First-principles data

Calculations on MgSi2C2 (R-3m, no. 166) with r2SCAN meta-GGA yield a heat of formation of -0.15 eV atom⁻¹.

With HSE06 hybrid DFT, we obtain for RuB4 (P42/nmc, no. 137) a heat of formation of -0.09 eV atom⁻¹.

Calculations on K2Au3 (Immm, no. 71) with DFT (PBEsol) yield a heat of formation of -0.25 eV atom⁻¹.

With r²SCAN+U, we obtain for NiAs-type MnO (P63/mmc, no. 194) a heat of formation of -1.86 eV atom⁻¹. Experiment gives MnO (Fm-3m) a formation enthalpy of -385.2 kJ/mol (powder, tabulated thermochemical value).

With r²SCANh, we obtain for GaSiAs (P212121, no. 19) a heat of formation of -0.03 eV atom⁻¹.

Calculations on ZnAlON (P3m1) with r2SCAN meta-GGA yield a heat of formation of -1.69 eV atom⁻¹.

Calculations on ThHfSnO6 (Pna21) with r2SCAN meta-GGA yield a heat of formation of -3.24 eV atom⁻¹.

Calculations on Li3Zr2TiRh3Sn2Ge (P4/nmm) with r²SCAN+rVV10 yield a heat of formation of -0.53 eV atom⁻¹.

With r2SCAN meta-GGA, we obtain for zircon (ZrSiO4) a heat of formation of -3.42 eV atom⁻¹. Experimentally, it has a formation enthalpy of -2031.2 kJ/mol (α, 298 K).

Calculations on Hf3ZrO (Cm, no. 8) with r2SCAN meta-GGA yield a heat of formation of -1.14 eV atom⁻¹.

With r²SCAN+rVV10, we obtain for Ca2In13Sb (P4/mmm, no. 123) a heat of formation of -0.21 eV atom⁻¹.

With r2SCAN meta-GGA, we obtain for RaSiO3 (P63/mmc, no. 194) a heat of formation of -2.99 eV atom⁻¹.

Calculations on cubic TaC with r2SCAN meta-GGA yield a heat of formation of -0.69 eV atom⁻¹. In experiments on it, the formation enthalpy is -35 kcal/mol (298 K).

Calculations on In2Sn5Ir4Te6 (P1, no. 1) with r2SCAN meta-GGA yield a heat of formation of -0.37 eV atom⁻¹.

With HSE06 hybrid DFT, we obtain for NbRuP (F-43m, no. 216) a heat of formation of -0.81 eV atom⁻¹.

Calculations on Mg2HfB6 (P6/mmm, no. 191) with r2SCAN meta-GGA yield a heat of formation of -0.45 eV atom⁻¹.

With r2SCAN meta-GGA, we obtain for Ca2Cd9Zn8 (R-3m, no. 166) a heat of formation of -0.09 eV atom⁻¹.

Calculations on MnPd7 (Fm-3m, no. 225) with r2SCAN meta-GGA yield a heat of formation of -0.20 eV atom⁻¹.

With r2SCAN meta-GGA, we obtain for Co20Zn3B6 (Fm-3m, no. 225) a heat of formation of -0.07 eV atom⁻¹.

Calculations on OsPtP4 (P21/c, no. 14) with r2SCAN meta-GGA yield a heat of formation of -0.55 eV atom⁻¹.

Calculations on TiTa3C2 (Pm, no. 6) with r2SCAN meta-GGA yield a heat of formation of -0.65 eV atom⁻¹.

With r2SCAN meta-GGA, we obtain for Rh3Ge2 (Pnma, no. 62) a heat of formation of -0.41 eV atom⁻¹.

With r2SCAN meta-GGA, we obtain for WC-type MoN (P-6m2) a heat of formation of -0.41 eV atom⁻¹. Experiment gives MoN (phase not stated) a formation enthalpy of -17 kcal/mol.

Calculations on GeSe (Cmc21, no. 36) with r²SCAN+D4 yield a heat of formation of -0.21 eV atom⁻¹. In experiments on GeSe (Pnma), the formation enthalpy is -50.3 kJ/mol (298.15 K, fluorine combustion calorimetry).

Calculations on AgBi4Te2 (R3m) with r²SCAN+rVV10 yield a heat of formation of -0.09 eV atom⁻¹.

Calculations on Sr4V3C3Cl4F4 (Cmcm, no. 63) with r2SCAN meta-GGA yield a heat of formation of -2.54 eV atom⁻¹.

With r2SCAN meta-GGA, we obtain for NiAs-type BaO (P63/mmc) a heat of formation of -2.65 eV atom⁻¹. Experimentally, BaO (rock-salt, Fm-3m) has a formation enthalpy of -133.4 kcal/mol, or -2.892 eV/atom (298 K).

Calculations on Tl2AgBrCl2 (I4/mmm, no. 139) with r2SCAN meta-GGA yield a heat of formation of -0.92 eV atom⁻¹.

With r²SCAN+U, we obtain for Ni2Nb3SbO12 (Cmm2, no. 35) a heat of formation of -2.36 eV atom⁻¹.

With r2SCAN meta-GGA, we obtain for Ta8InSn (R-3m, no. 166) a heat of formation of 0.07 eV atom⁻¹.

Calculations on Ni3Au6O14 (R-3) (no spin) with r²SCAN+U yield a heat of formation of -0.34 eV atom⁻¹.

Calculations on dolomite-type BaTi(BO3)2 with r²SCANh yield a heat of formation of -3.08 eV atom⁻¹.